Computed values

- Hf2RuSi2 (space group Immm): r2SCAN density of states within about 0.2 eV of the Fermi energy 0.450 states/eV per atom
- Ir3W (space group Pm-3m): r2SCAN+rVV10 density of states within about 0.2 eV of the Fermi energy 0.668 states/eV per atom, ⟨vF⟩ 4.755 10⁵ m/s
- MnP-type PdSi (space group Pnma), -2% (001) biaxial strain: r2SCAN density of states within about 0.2 eV of the Fermi energy 0.267 states/eV per atom, energy difference ΔE with respect to the unstrained lattice 8.553 meV/atom, average in-plane stress (σxx + σyy)/2 (tensile > 0) -4.697 GPa
- MnP-type ZrTe (space group Pnma): r2SCAN density of states within about 0.2 eV of the Fermi energy 0.391 states/eV per atom
- NiRh2YB (space group P4/mmm): HISS density of states within about 0.2 eV of the Fermi energy 0.052 states/eV per atom, polycrystalline shear modulus in the Voigt-Reuss-Hill approximation 91.06 GPa, Young's modulus (Voigt–Reuss–Hill average) 236.6 GPa, C11 365.5 GPa, C12 134.0 GPa, C13 111.5 GPa
- Co2YGe2 (space group I4/mmm), +3% (001) biaxial strain: r2SCAN density of states within about 0.2 eV of the Fermi energy 0.787 states/eV per atom, energy difference ΔE with respect to the unstrained lattice 19.37 meV/atom, average in-plane stress (σxx + σyy)/2 (tensile > 0) 6.242 GPa
- Cu2SrMg (space group P6_3/mmc): MS-B86bl density of states within about 0.2 eV of the Fermi energy 0.460 states/eV per atom
- AgIr2In3 (space group P4/mmm), lattice parameters set to Cd3Ir2Ag values: HSE06 density of states within about 0.2 eV of the Fermi energy 0.422 states/eV per atom
- BiLiH6 (space group P312): MS2 density of states within about 0.2 eV of the Fermi energy 0.112 states/eV per atom
- NiAgIn4 (space group P4/mmm): PBEsol density of states within about 0.2 eV of the Fermi energy 0.376 states/eV per atom
- HgCu2O3 (space group R-3m): PBEsol density of states within about 0.2 eV of the Fermi energy 0.653 states/eV per atom, polycrystalline shear modulus in the Voigt-Reuss-Hill approximation 15.39 GPa, Young's modulus (Voigt–Reuss–Hill average) 44.67 GPa, C11 166.6 GPa, C12 127.9 GPa, C13 134.7 GPa
- CrGe2 (space group I4/mmm): PBEsol density of states within about 0.2 eV of the Fermi energy 0.249 states/eV per atom, ⟨vF⟩ 2.256 10⁵ m/s, polycrystalline shear modulus in the Voigt-Reuss-Hill approximation 127.4 GPa, Young's modulus (Voigt–Reuss–Hill average) 302.9 GPa, C11 292.1 GPa, C12 104.1 GPa
- ScZrV2Bi2 (space group I4mm): r2SCAN density of states within about 0.2 eV of the Fermi energy 0.685 states/eV per atom
- PdPtNi2 (space group P4/mmm): HSE06 density of states within about 0.2 eV of the Fermi energy 0.347 states/eV per atom, spin polarisation near the Fermi level -45.56 %, maximum site-projected spin moment 1.290 Bohr magnetons
- TaPd (space group P4/nmm), +0.8% uniaxial strain along [100]: PBEsol density of states within about 0.2 eV of the Fermi energy 0.551 states/eV per atom, ⟨vF⟩ 4.468 10⁵ m/s, energy difference ΔE with respect to the unstrained lattice 0.378 meV/atom, axial stress under uniaxial loading (tensile positive) 0.820 GPa
- Ta2IrPtCu2Al2 (space group P-4m2), on the lattice of Zr2IrPtCu2Al2: HISS density of states within about 0.2 eV of the Fermi energy 0.313 states/eV per atom
- TcRbF6 (space group Fm-3m), +3% (110) biaxial strain: r2SCAN (remark: doubtful: the average over energy may be far from the value at the Fermi level itself, and can even change the other way) density of states within about 0.2 eV of the Fermi energy 2.081 states/eV per atom
- Au5Mn (space group P-62m), at 3 gigapascals: PBEsol+SOC density of states within about 0.2 eV of the Fermi energy 0.423 states/eV per atom, maximum site-projected spin moment 3.974 Bohr magnetons, maximum absolute local orbital moment 0.064 Bohr magnetons
- Au2Ba (space group P6/mmm): rMS-RPBEl (remark: doubtful) density of states within about 0.2 eV of the Fermi energy 0.369 states/eV per atom, ⟨vF⟩ 5.928 10⁵ m/s
- GaTi4O2S (space group P-6m2): LDA density of states within about 0.2 eV of the Fermi energy 0.779 states/eV per atom
- CrB-type NiB, +4.5% shear, axes [010] and [100]: HSE06 density of states within about 0.2 eV of the Fermi energy 0.192 states/eV per atom, ⟨vF⟩ 6.703 10⁵ m/s, energy difference ΔE with respect to the unstrained lattice 7.239 meV/atom, stress in shear 6.543 GPa
- ZrTe2 (space group P6_3mc): HSE06+D3(BJ) density of states within about 0.2 eV of the Fermi energy 0.251 states/eV per atom
- Heusler SnRu2Ti (space group Fm-3m): WC density of states within about 0.2 eV of the Fermi energy 0.148 states/eV per atom
- GaTi6Si (space group P-6m2): HSE06 density of states within about 0.2 eV of the Fermi energy 0.401 states/eV per atom
- PtMn3 (space group Pm-3m): rMS-RPBEl density of states within about 0.2 eV of the Fermi energy 1.013 states/eV per atom, ⟨vF⟩ 3.742 10⁵ m/s, spin polarisation near the Fermi level 6.29 %, maximum site-projected spin moment 1.079 Bohr magnetons [experiment: ordered moment = 3 μB (for Mn, give or take 0.3, at 77 K, by neutron diffraction, on a powder)]
- PdCo4Pt (space group P2/m), lattice parameters set to MnCo4Pd values: PBEsol+SOC density of states within about 0.2 eV of the Fermi energy 0.883 states/eV per atom, maximum site-projected spin moment 1.773 Bohr magnetons, maximum absolute local orbital moment 0.071 Bohr magnetons
- BaN2 (space group I4/mmm): r2SCAN+D3(BJ) density of states within about 0.2 eV of the Fermi energy 0.561 states/eV per atom, ⟨vF⟩ 5.421 10⁵ m/s, direction-averaged Drude plasma frequency 5.135 eV, in-plane Drude plasma frequency 4.335 eV, ωp ∥ c 6.444 eV, direction-averaged ρλ 11.03 10⁻¹⁶ Ω m²
- Ti3S3SeTe2 (space group P31m): rVV10 density of states within about 0.2 eV of the Fermi energy 0.415 states/eV per atom, polycrystalline shear modulus in the Voigt-Reuss-Hill approximation 20.08 GPa, Young's modulus (Voigt–Reuss–Hill average) 50.35 GPa, C11 96.13 GPa, C12 24.94 GPa, C13 12.89 GPa
- GaTi6As2 (space group P-62m): AM05 density of states within about 0.2 eV of the Fermi energy 0.423 states/eV per atom
- Cu3GeN (space group Pm-3m): HSE06 density of states within about 0.2 eV of the Fermi energy 0.295 states/eV per atom
- AlGaTi (space group P4/nmm): PBEsol density of states within about 0.2 eV of the Fermi energy 0.528 states/eV per atom, direction-averaged Drude plasma frequency 3.302 eV, ωp ∥ c 3.515 eV, direction-averaged ρλ 15.45 10⁻¹⁶ Ω m², in-plane ρλ product 16.53 10⁻¹⁶ Ω m², ρλ along the c-axis 13.68 10⁻¹⁶ Ω m²
- ZnPd6Mo (space group P4/mmm): r2SCAN+rVV10 density of states within about 0.2 eV of the Fermi energy 0.485 states/eV per atom